Computed values

## TiSnS2Se2, 2D sheet
GGA-PBE results
remark: without LO-TO splitting
ω_max(Γ): 330 1/cm

## InAlO3 (R-3c), on the lattice of LaAlO3
GGA-PBE results
remark: without LO-TO splitting
ω_max(Γ): 595 1/cm

## HfC (P6_3mc, No. 186)
PET-OMat-S (machine-learned potential) results
remark: without LO-TO splitting
ω_max(Γ): 633 1/cm

## W2MoS6 (P3m1), +3% biaxial strain in the (0001) plane
r²SCAN+D3(BJ) results
remark: without LO-TO splitting
ω_max(Γ): 459 1/cm

## TlAlAs2 (P4/mmm), at 4.5 GPa
revPBE results
remark: without LO-TO splitting
ω_max(Γ): 226 1/cm

## GaAlSe3 (R32, No. 155)
DFT-LDA results
remark: without LO-TO splitting
ω_max(Γ): 312 1/cm

## LaLi2In (Fm-3m), at 1 GPa
GGA-PBE results
remark: without LO-TO splitting
ω_max(Γ): 306 1/cm

## WZ AlAs
GGA-PBEsol results
remark: without LO-TO splitting
ω_max(Γ): 357 1/cm
experimental value: AlAs (zinc blende, F-43m): highest zone-centre phonon 363 cm⁻¹ (Raman)

## Ge5Si (Imm2, No. 44), -3% uniaxial deformation along [100]
PET-MAD-S 1.6 (machine-learned potential) results
remark: without LO-TO splitting
ω_max(Γ): 395 1/cm

## KHF2 (I4/mcm, No. 140), biaxially strained by -1.2% in the (110) plane
DFT-LDA results
remark: without LO-TO splitting
ω_max(Γ): 1774 1/cm
experimental value: unstrained KHF2 (I4/mcm): highest zone-centre phonon 1450 cm⁻¹ (infrared absorption between 90 and 293 K)

## C (Fd-3m, No. 227)
CHGNet 0.3.0+D3(BJ) (machine-learned potential) results
remark: without LO-TO splitting
ω_max(Γ): 1030 1/cm
experimental value: highest zone-centre phonon 1332 cm⁻¹ (diamond, single crystal, T2g, Raman)

## BeAu2 (I4/mmm, No. 139)
optB88-vdW results
remark: doubtful; without LO-TO splitting
ω_max(Γ): 558 1/cm

## RbKZn2F6 (Fm-3m, No. 225)
GGA-PBE results
remark: without LO-TO splitting
ω_max(Γ): 476 1/cm

## Sn2GeSiO8 (Cmmm, No. 65)
GGA-PBEsol results
remark: without LO-TO splitting
ω_max(Γ): 801 1/cm

## NbSi3CGe3 (R3m, No. 160)
GFN1-xTB (tight binding) results
remark: without LO-TO splitting
ω_max(Γ): 682 1/cm

## wurtzite ZnS (P6_3mc, No. 186)
Stillinger-Weber (force field) results
remark: without LO-TO splitting
ω_max(Γ): 474 1/cm
experimental value: ZnS (F-43m): highest zone-centre phonon 277 cm⁻¹ (Raman scattering at room temperature)